First-principles data

| compound | space group | experimental value | theory | calculated energy gap [eV] |
|---|---|---|---|---|
| BiSc16Ge15O56 | R-3m | - | DFT-HSE06 | 1.0 |
| kesterite copper zinc germanium sulfide | I-4 | band gap = 2.07 eV (300 K, optical transmission) | HSE06+D3 | 2.2 |